Crystal & Space group & System & measured & Theory & Remark & Result \\
\hline
MgAl2Se2S2 & R-3m & start: r²SCAN & - & G₀W₀@r2SCAN & - & lowest direct E_g^QP (G0W0 from r2SCAN) 3.39 eV; lowest direct bandgap relative to the fundamental bandgap (one-shot GW from r2SCAN) 0.84 eV \\
CeOSe & P4/nmm & - & - & r2SCAN meta-GGA & - & net magnetization 0.00 μB per atom \\
rock-salt zirconium monosulfide & Fm-3m & - & band gap 0 eV (NaCl type, a metal, no gap) & r2SCAN+rVV10 & - & calculated band gap E_g 0.00 eV \\
Sr2Sb & I4/mmm & - & volume 36.29 Å³/atom (diffraction) & r2SCAN meta-GGA & - & atomic volume 37.8 Å³ per atom \\
ScInSi & Cmcm & - & - & r2SCAN meta-GGA & - & atomic volume 20.2 Å³ per atom \\
K2Li3InO4 & Ibam & - & - & r2SCAN meta-GGA & - & ρ_calc 3.30 g cm⁻³; E_hull (compound itself excluded from the hull) 67 meV per atom; atomization energy per atom 3.76 eV per atom \\
AgAl5S8 & C2 & - & - & r2SCAN+rVV10 & - & net magnetization 0.00 μB per atom \\
(111)-oriented spinel zinc aluminum selenide surface & - & - & - & r2SCAN+rVV10 & - & VBM depth below vacuum (semi-local functional) 6.85 eV; semilocal EA 4.77 eV \\
Ba2PdAg & Fm-3m & - & - & r2SCAN+rVV10 & - & net magnetization 0.00 μB per atom \\
LiSmCu2P2 & P-3m1 & - & - & r2SCAN meta-GGA & 4f moments left out & net magnetization 0.00 μB per atom \\
(010)-oriented CsNbB2O6 surface & Pmn2_1 & - & - & r2SCAN+rVV10 & - & surface energy γ 0.52 J m-2 \\
(0001)-oriented MgGaCl3 surface & R-3 & - & - & r2SCAN+rVV10 & - & ionisation energy 6.16 eV \\